Simulation summary

Formula; Symmetry; Functional; Remark; Result; lab value
MgZn2-type HfMn2; -; rev-vdW-DF2; -; energy of formation -0.30 eV/atom; formation enthalpy = -60.9 kJ/mol (powder, high-temperature direct synthesis calorimetry)
K2SO4; Pnma; r2SCAN0; -; "elastic constant C33 62.0 GPa; elastic constant C44 13.6 GPa; elastic constant C66 20.9 GPa"; -
Fe2P; P-62m; GGA-PBEsol; -; spin moment of Fe 1.69 μB; ordered moment = 2.2 μB (for Fe, the largest, at the site with five P neighbours, by neutron diffraction)
orthorhombic Mo2C; -; GGA-PBEsol; -; energy of formation -0.20 eV/atom; formation enthalpy = -52.3 kJ/mol (orthorhombic, 298 K)
Li2O; Fm-3m; r2SCAN+D3; -; "elastic constant C33 228 GPa; elastic constant C44 69.9 GPa; elastic constant C66 69.9 GPa"; C44 = 59 GPa (300 K, inelastic neutron scattering)
RuO2; P42/mnm; PBE+D3; -; net moment 0.00 μB/atom; -
MoB-type WB; -; r2SCAN, Reuss's bound at 300 K; -; bulk modulus 350 GPa; bulk modulus = 381 GPa (powder, radial X-ray diffraction in a diamond anvil cell to 36 GPa)
marcasite-type FeSe2; -; vdW-DF2; -; energy of formation -0.24 eV/atom; formation enthalpy = -108.7 kJ/mol (powder, 298.15 K, assessed thermochemical data)
AgTaO3; R3c; HSEsol; -; computed band gap 3.32 eV; -
KClO4; Pnma; r2SCAN0; -; static permittivity 5.7; static permittivity = 5.9 (orthorhombic)
LiFePO4; Pnma; PBE+D3; D3 may have made this false; "lattice constant a 10.375 Å; lattice constant b 6.001 Å; lattice constant c 4.690 Å"; a = 10.337, b = 6.011, c = 4.695 Å (olivine, Pnma setting, X-ray powder diffraction, on the paper's own axes)
IrSe2; Pnma; vdW-DF-cx; -; energy of formation -0.32 eV/atom; -